Calculated properties

monoclinic ordered Si0.25Ge0.75Cl2 (space group Pm, No. 6)
functional: DFT (LDA)
formation energy per atom: -0.96 eV atom⁻¹

VRuSb (space group F-43m), on the lattice of VFeSb
functional: DFT-PBEsol
mean nearest-neighbour (NN) spacing: 2.478 angstrom
mean distance d_avg of the 8 nearest atoms from the Ru site: 2.478 angstrom

tetragonal TiPdAu (space group I4mm, No. 107)
functional: hybrid DFT (HSE06)
mean density of states in a window of roughly ±0.2 eV centred on EF: 0.336 states/eV per atom
avg. Fermi velocity vF: 5.259 10⁵ m/s
polycrystalline shear modulus in the Voigt-Reuss-Hill approximation: 60.55 GPa
Young's modulus (Voigt–Reuss–Hill average): 163.3 GPa
C11: 216.2 GPa
C12: 181.8 GPa

rhombohedral InAl4P4Sb (space group R3m, No. 160), +3% uniaxial deformation along [11-20], cell otherwise fixed
functional: PET-OMat-S (machine-learned potential)
remark: without LO-TO splitting
highest Γ-point phonon frequency: 431 cm⁻¹

hexagonal MgScAu2Si2 (space group P-6m2, No. 187)
functional: DFT (r2SCAN)
mean density of states in a window of roughly ±0.2 eV centred on EF: 0.313 states/eV per atom

tetragonal LaNiAs (space group I41md, No. 109)
functional: hybrid DFT (HSE06)
volume: 20.4 A^3/atom

orthorhombic NiAl2 (space group Pnnm, No. 58), keeping the NiSi2 lattice
functional: WC
mean density of states in a window of roughly ±0.4 eV centred on EF: 0.488 states/eV per atom

tetragonal Ag2AlGaS4 (space group I-4, No. 82)
functional: DFT-PBEsol
C13: 63.84 GPa
C33: 86.93 GPa
C44: 26.28 GPa
Poisson's ratio (Hill): 0.367
vL (polycrystal): 4.823 km/s
aggregate shear-wave velocity VS: 2.211 km/s

Al4TeSeS2 (space group R3m)
functional: HSE06+D3(BJ)
electron effective mass m*: 0.44 mₑ

tetragonal ordered Hg0.6Zn0.4Te (space group I-4m2, No. 119), uniaxial [001] strain of +1.2%
functional: DFT-PBEsol
lowest zone-center optical phonon frequency (negative if imaginary): 19.86 cm⁻¹

rhombohedral Lu2C3N6 (space group R-3c, No. 167)
functional: DFT (LDA)
volume: 14.6 A^3/atom
expt.: volume 15.13 Å³/atom (293 K, diffraction)

tetragonal Al4C2SSe (space group I-4, No. 82)
functional: r²SCAN+rVV10
remark: doubtful: it includes the strain energy of another functional's geometry
formation energy per atom: -0.68 eV atom⁻¹